DFT results

* YbMg2Sb2 (P-3m1, #164): DFT-PBE volume 28.3 Å³ per atom; vs expt.: volume = 28.24 Å³/atom (diffraction)
* BiF5 (I4/m, #87): DFT (r2SCAN) volume 15.0 Å³ per atom; vs expt.: volume = 15.26 Å³/atom (diffraction)
* La2Cu6Al11 (R-3m, #166): DFT (r2SCAN) volume 16.3 Å³ per atom
* TiV2O5 (C2/c): DFT (r2SCAN) volume 10.4 Å³ per atom
* Li2PtGa (F-43m, #216): DFT-PBE volume 14.0 Å³ per atom; vs expt.: volume = 13.97 Å³/atom (diffraction)
* TiSb2 (I4/mcm, #140): DFT-PBE volume 21.9 Å³ per atom; vs expt.: volume = 21.42 Å³/atom (293 K, diffraction)
* NiAu(CN)3 (C2/m): DFT (r2SCAN) volume 15.2 Å³ per atom
* AgBaF4 (I4/mcm, #140): DFT-PBE volume 18.4 Å³ per atom
* NiF4 (Cmce): DFT (r2SCAN) volume 11.3 Å³ per atom
* BaNiCuGe2 (I-4m2): DFT (r2SCAN) volume 20.6 Å³ per atom
* SrHfF4 (I4/mcm, #140): DFT (r2SCAN) volume 16.3 Å³ per atom
* H2O (I4_1/amd, #141), ISPIN = 1: r²SCAN+rVV10 volume 6.1 Å³ per atom; vs expt.: H2O (I41/amd): volume = 6.20 Å³/atom (diffraction)